Computed values

According to r2SCANh, Ge₆Si₆PS₂₆ (P1) has an atomic volume of 23.2 Å^3/atom. At the r2SCAN level, NaTi₆Ta₄V₃NS₂₅ (P3) shows an atomic volume of 22.4 Å^3/atom. At the r2SCAN level, TaNbC (P3̄m1) shows an atomic volume of 14.0 Å^3/atom. At the r2SCAN level, ordered Ba₀.₅Sr₀.₅O₂ (C2/m) shows an atomic volume of 15.6 Å^3/atom. According to r2SCAN+U, Zn₁₁Fe₆Sn₆O₃₂ (R32) has an atomic volume of 11.5 Å^3/atom. At the r2SCAN level, Ca₃SnO₃Te (Pmn2₁) shows an atomic volume of 19.6 Å^3/atom. According to r2SCAN+rVV10, CdAs₂ (I4₁22) has an atomic volume of 24.9 Å^3/atom. At the HSEsol level, Li₆Mg₆In₆Te₁₇Se (P1) shows an atomic volume of 32.2 Å^3/atom. At the r2SCAN level, Rh₂O₃ (Ia3̄) shows an atomic volume of 10.9 Å^3/atom. According to r2SCAN, KSrTiTaN₄ (P4/nmm) has an atomic volume of 15.6 Å^3/atom. At the r2SCAN level, Zr2Si3 (Pmma) shows an atomic volume of 17.1 Å^3/atom. At the r2SCAN level, BeGa₂SiN₄ (Pc) shows an atomic volume of 9.8 Å^3/atom. According to r2SCAN+U, GdTiSiO5 (Pbam) has an atomic volume of 11.0 Å^3/atom. According to optB86b-vdW, HfNb₂Te₉ (P2₁/m) has an atomic volume of 27.6 Å^3/atom. According to r2SCAN, W₅Mo₇ (P2/m) has an atomic volume of 15.7 Å^3/atom. At the r2SCAN+rVV10 level, CsK₂VSe₄ (Pnma) shows an atomic volume of 32.1 Å^3/atom. According to r2SCAN, YNiSi (Pnma) has an atomic volume of 17.0 Å^3/atom. According to PBEsol, La₂TeO₆ (P2₁2₁2₁) has an atomic volume of 14.9 Å^3/atom. At the HSE06 level, SrSi₄O₉ (Ama2) shows an atomic volume of 14.4 Å^3/atom. According to r2SCAN+rVV10, LiZr₂Bi₃ (P4̄m2) has an atomic volume of 24.4 Å^3/atom. At the HSE06 level, LiVMoS₄ (Pmma) shows an atomic volume of 16.4 Å^3/atom. According to r2SCAN, Ta₆Au₂C₃ (R3̄m) has an atomic volume of 14.5 Å^3/atom. Experimentally, TaIrSi (Pnma) has a volume of 14.64 Å³/atom (diffraction). At the r2SCAN level, TaIrSi (F4̄3m) shows an atomic volume of 17.3 Å^3/atom. At the r2SCAN+rVV10 level, MoTeSe (Pnnm) shows an atomic volume of 23.2 Å^3/atom. According to optB86b-vdW, TlRu₁₁O₄₄(IO₃) (P1) has an atomic volume of 16.0 Å^3/atom. According to r2SCAN, Hf₇B₁₀N₂ (R3̄m) has an atomic volume of 10.2 Å^3/atom. According to r2SCAN, Al₂Ge₃O₉ (P1̄) has an atomic volume of 9.1 Å^3/atom. According to r2SCAN, Ni₃Pt₆InSn₂Sb₆ (P6̄2m) has an atomic volume of 19.4 Å^3/atom. At the r2SCAN+rVV10 level, RbGaGe (P4/nmm) shows an atomic volume of 26.9 Å^3/atom. According to r2SCAN+rVV10, DySF (P4/nmm) has an atomic volume of 15.9 Å^3/atom. At the r2SCAN+rVV10 level, Ca₃GeSe₂S₂ (Cc) shows an atomic volume of 24.2 Å^3/atom. At the r2SCAN level, Pb2Pd2O7 (Fd-3m) shows an atomic volume of 12.5 Å^3/atom.